{"formula": "HfO6Pb2Ti", "sg": "P4/mmm", "xc": "SevenNet-l3i5 (machine-learned potential)", "energy of formation [eV per atom]": -2.41}
{"formula": "O8SiSnZn4", "sg": "I-4", "xc": "GGA-PBEsol", "energy of formation [eV per atom]": -1.72}
{"formula": "AlCa2O6Ta", "sg": "P4/mmm", "xc": "GGA-PBE", "energy of formation [eV per atom]": -2.96}
{"formula": "B7GaN4P4", "sg": "Pmm2", "xc": "DFT-LDA", "remark": "doubtful: it includes the strain energy of another functional's geometry", "energy of formation [eV per atom]": -0.45}
{"formula": "BaHfS3", "sg": "Pm-3m", "xc": "optB88-vdW", "remark": "doubtful: it includes the strain energy of another functional's geometry", "energy of formation [eV per atom]": -2.11}
{"formula": "Ti2NbC2N", "sg": "I4mm", "xc": "GGA-PBEsol", "energy of formation [eV per atom]": -1.17}
{"formula": "Hf2O8SiZr", "sg": "Pm", "xc": "SevenNet-l3i5 (machine-learned potential)", "energy of formation [eV per atom]": -3.09}
{"formula": "CHfN2Zr2", "sg": "I4/mmm", "xc": "PET-MAD-S 1.6 (machine-learned potential)", "energy of formation [eV per atom]": -1.73}
{"formula": "Na2Se", "sg": "P63/mmc", "xc": "GGA-PBE", "energy of formation [eV per atom]": -0.98, "observed": "Na2Se (Fm-3m): formation enthalpy = -343 kJ/mol (reaction calorimetry in liquid ammonia)"}
{"formula": "Ag2NaPS4", "sg": "P-42c", "xc": "MACE-MPA-0+D3(BJ) (machine-learned potential)", "energy of formation [eV per atom]": -0.45}
{"formula": "ordered GaP0.25As0.75", "sg": "Cm", "xc": "GGA-PBE", "energy of formation [eV per atom]": -0.36}
{"formula": "WC-type MoN", "sg": "P-6m2", "xc": "PW91", "energy of formation [eV per atom]": -0.35, "observed": "MoN (phase not stated): formation enthalpy = -70 kJ/mol"}
{"formula": "STe5Zn6", "sg": "Cm", "xc": "DFT-LDA", "remark": "doubtful: it includes the strain energy of another functional's geometry", "energy of formation [eV per atom]": -0.41}
{"formula": "Mg4ZnO5", "sg": "Immm", "xc": "PBE+D3", "energy of formation [eV per atom]": -2.54}
{"formula": "ReS4W", "sg": "P-6m2", "xc": "DFT-LDA", "remark": "doubtful: it includes the strain energy of another functional's geometry", "energy of formation [eV per atom]": -0.73}
{"formula": "Ni2PtRuSi4", "sg": "Pm", "xc": "MACE-MPA-0 (machine-learned potential)", "energy of formation [eV per atom]": -0.57}
{"formula": "O5TiW", "sg": "Amm2", "xc": "DFT-LDA", "energy of formation [eV per atom]": -2.94}
{"formula": "AsIn2N", "sg": "P3m1", "xc": "PET-MAD-S 1.6 (machine-learned potential)", "energy of formation [eV per atom]": -0.01}
{"formula": "AlNi", "sg": "Pmmn", "xc": "GGA-PBE", "energy of formation [eV per atom]": -0.45, "observed": "AlNi (Pm-3m): formation enthalpy = -120 kJ/mol (give or take 0.041, by oxide melt solution calorimetry)"}
{"formula": "Sc2CN", "sg": "R-3m", "xc": "PET-OMat-S (machine-learned potential)", "energy of formation [eV per atom]": -1.06}
{"formula": "Hf3TiO8", "sg": "Amm2", "xc": "SevenNet-0 (machine-learned potential)", "energy of formation [eV per atom]": -3.37}
{"formula": "GePb5Sn2", "sg": "P3m1", "xc": "GGA-PBE", "remark": "doubtful: it includes the strain energy of another functional's geometry", "energy of formation [eV per atom]": 0.24}
{"formula": "CaO6Pt2Sr", "sg": "P-6m2", "xc": "r²SCAN", "energy of formation [eV per atom]": -1.58}
{"formula": "IrSi8Ti7", "sg": "Pm", "xc": "GGA-PBE", "remark": "doubtful: it includes the strain energy of another functional's geometry", "energy of formation [eV per atom]": -0.70}
{"formula": "PTi", "sg": "P63/mmc", "xc": "PET-OMat-S (machine-learned potential)", "energy of formation [eV per atom]": -1.20, "observed": "formation enthalpy = -283 kJ/mol (hexagonal, 298 K)"}
{"formula": "CoErH6V2", "sg": "Amm2", "xc": "PET-OMat-S (machine-learned potential)", "remark": "not the ground state", "energy of formation [eV per atom]": -0.16}
{"formula": "EuRhTl", "sg": "Pnma", "xc": "PBE+U", "energy of formation [eV per atom]": -0.33}
{"formula": "MoNbS2Se2", "sg": "P-6m2", "xc": "r²SCAN", "remark": "doubtful: it includes the strain energy of another functional's geometry", "energy of formation [eV per atom]": -0.92}
{"formula": "AgCa4CdLi2", "sg": "R-3m", "xc": "GGA-PBEsol", "energy of formation [eV per atom]": -0.17}
{"formula": "Ag2Ba2CTe", "sg": "P-6m2", "xc": "GGA-PBEsol", "energy of formation [eV per atom]": 0.01}
{"formula": "IrTa2", "sg": "I4/mcm", "xc": "MS2", "remark": "doubtful: it includes the strain energy of another functional's geometry", "energy of formation [eV per atom]": -0.39}
{"formula": "LaNbO8TaY", "sg": "P2", "xc": "WC", "remark": "doubtful: it includes the strain energy of another functional's geometry", "energy of formation [eV per atom]": -3.27}